Computed values

| Compound | Symmetry | Method | Volume [Å³ per atom] | experiment |
|---|---|---|---|---|
| NaPb3 | P4/mmm | r2SCAN+rVV10 | 28.6 | NaPb3 (Pm-3m): volume = 29.13 Å³/atom (diffraction) |
| ZnS | P6_3/mmc | DFT-PBE | 16.7 | ZnS (4-layer polytype, P63mc): volume = 19.81 Å³/atom (diffraction) |